1. C14H18Au2Cl4N2 (space group C2/m), -0.75% biaxial strain in the (001) plane: HSE06+D3 theoretical band gap 2.65 eV
2. RbErS2 (space group P63/mmc), on the lattice of CsErS2: HISS theoretical band gap 3.68 eV
3. monoclinic Sn4CdPbS6 (space group P2/m), at 4 GPa: r2SCAN meta-GGA theoretical band gap 0.00 eV
4. C54 Al2Ru, +1% biaxial strain in the (001) plane: HSE12 theoretical band gap 0.86 eV [experiment: unstrained Al2Ru (Fddd): band gap = 0.3 eV (polycrystal, 95% dense, Arrhenius fit of resistivity above 500 K)]
5. MoRu2 (space group C2/m), +2% uniaxial strain along [100]: r²SCAN+rVV10 theoretical band gap 0.00 eV
6. monoclinic In4Sb2Se9 (space group Cm): M05-2X theoretical band gap 2.45 eV
7. orthorhombic SiS2 (space group Ibam): LC-ωPBE theoretical band gap 9.18 eV
8. Nb2Ru (space group I4/mmm): HSE06 hybrid DFT theoretical band gap 0.00 eV
9. hexagonal Ni5Lu (space group P6/mmm), +3% uniaxial strain along [0001]: DFT (PBEsol) theoretical band gap 0.00 eV
10. Ca3GeO (space group Imma), +1.5% uniaxial strain along [010]: HSE06 hybrid DFT theoretical band gap 0.55 eV [experiment: unstrained Ca3GeO (Imma): band gap = 0.8 eV (powder, diffuse reflectance)]
11. monoclinic CH7N7O4 (space group Pc), +3.6% biaxial strain in the (001) plane, other dimensions held: DFT-LDA theoretical band gap 2.40 eV
12. trigonal Ga5InP3Sb3 (space group P3m1), on the lattice of InAl5P3Sb3: DFT (PBEsol) theoretical band gap 0.00 eV